With r2SCAN, we obtain for anti-NiAs-type NNb a shear elastic modulus of 212 GPa and an elastic modulus (E) of 525 GPa. In experiments on NNb (hexagonal epsilon, P63/mmc), the shear modulus is 201 GPa (ceramic, 300 K, ultrasonic measurements). In experiments on NNb (ε, hexagonal, P63/mmc), the Young's modulus is 483.4 GPa. Calculations on chalcopyrite AlLiTe2 with r2SCAN+rVV10 yield a shear elastic modulus of 14 GPa and an elastic modulus (E) of 37 GPa. With r2SCAN, we obtain for Pd9Sn2Ta (space group P4/mmm) a shear elastic modulus of 55 GPa and an elastic modulus (E) of 150 GPa. Calculations on Mn3Ga4 (space group C2/m) with r2SCAN yield a shear elastic modulus of 39 GPa and an elastic modulus (E) of 100 GPa. With r2SCAN, we obtain for monoclinic Ge2LaPt2 (space group P2_1/c) a shear elastic modulus of 50 GPa and an elastic modulus (E) of 135 GPa. Calculations on FeTi3 (space group Immm) with r2SCAN yield a shear elastic modulus of 66 GPa and an elastic modulus (E) of 168 GPa. Calculations on MgO20V8 (space group P-1) with r2SCAN+rVV10 yield a shear elastic modulus of 43 GPa and an elastic modulus (E) of 110 GPa. With r2SCAN, we obtain for Hf3Ir (space group I-42m) a shear elastic modulus of 33 GPa and an elastic modulus (E) of 92 GPa. Calculations on Al2Co3Fe (space group P4/mmm) with r2SCAN+rVV10 yield a shear elastic modulus of 128 GPa and an elastic modulus (E) of 314 GPa. With r2SCAN, we obtain for Ta2Se (space group C2/m) a shear elastic modulus of 69 GPa and an elastic modulus (E) of 179 GPa. With r2SCAN, we obtain for orthorhombic perovskite NdO3Sc a shear elastic modulus of 88 GPa and an elastic modulus (E) of 227 GPa. Calculations on Ge2Pt7Sn (space group I4/mmm) with r2SCAN yield a shear elastic modulus of 58 GPa and an elastic modulus (E) of 160 GPa. Calculations on Sc3Si5 (space group P-62m) with r2SCAN yield a shear elastic modulus of 78 GPa and an elastic modulus (E) of 187 GPa. With r2SCAN+rVV10, we obtain for Ta5As4 (space group I4/m) a shear elastic modulus of 82 GPa and an elastic modulus (E) of 206 GPa. With r2SCAN, we obtain for B2BaRh2 (space group I4/mmm) a shear elastic modulus of 55 GPa and an elastic modulus (E) of 139 GPa. With r2SCAN+rVV10, we obtain for CuLuO8W2 (space group P2/c) a shear elastic modulus of 44 GPa and an elastic modulus (E) of 118 GPa. Calculations on BaMn2O9P2 (space group Pnma) with r2SCAN+U yield a shear elastic modulus of 30 GPa and an elastic modulus (E) of 81 GPa. Calculations on AgPS (space group Pnma) with r2SCAN yield a shear elastic modulus of 19 GPa and an elastic modulus (E) of 51 GPa. With r2SCAN, we obtain for AlIr4Sc3 (space group Pmmm) a shear elastic modulus of 96 GPa and an elastic modulus (E) of 247 GPa. Calculations on Mg3O4Zn (space group Pmn2_1) with r2SCAN yield a shear elastic modulus of 48 GPa and an elastic modulus (E) of 128 GPa. Calculations on As2Ga4O9 (space group Pbam) with r2SCAN yield a shear elastic modulus of 59 GPa and an elastic modulus (E) of 150 GPa. With r2SCAN, we obtain for Ho6Mn23 (space group Fm-3m) a shear elastic modulus of 62 GPa and an elastic modulus (E) of 142 GPa. Calculations on B2FeMn (space group Amm2) with r2SCAN yield a shear elastic modulus of 188 GPa and an elastic modulus (E) of 446 GPa. Calculations on AlO6TeY (space group P312) with r2SCAN yield a shear elastic modulus of 86 GPa and an elastic modulus (E) of 219 GPa. With r2SCAN, we obtain for N2O3Zr8 (space group R-3m) a shear elastic modulus of 56 GPa and an elastic modulus (E) of 154 GPa. Calculations on GaNi2O6Sb (space group R3) with r2SCAN+U yield a shear elastic modulus of 95 GPa and an elastic modulus (E) of 246 GPa. Calculations on Sr3Ga3Al (space group Imm2) with r2SCAN+rVV10 yield a shear elastic modulus of 24 GPa and an elastic modulus (E) of 59 GPa. With r2SCAN+U, we obtain for CaCu3O4 (space group Pm-3n) a shear elastic modulus of 70 GPa and an elastic modulus (E) of 184 GPa. Calculations on mcbirneyite (Cu3O8V2) with r2SCAN+U yield a shear elastic modulus of 34 GPa and an elastic modulus (E) of 90 GPa. With r2SCAN, we obtain for Sb3Sc4Te (space group Cmmm) a shear elastic modulus of 43 GPa and an elastic modulus (E) of 107 GPa. Calculations on CuLi2Sb (space group F-43m) with r2SCAN+rVV10 yield a shear elastic modulus of 41 GPa and an elastic modulus (E) of 100 GPa. With PBEsol, we obtain for CaCu2Si2 (space group I4/mmm) a shear elastic modulus of 59 GPa and an elastic modulus (E) of 149 GPa.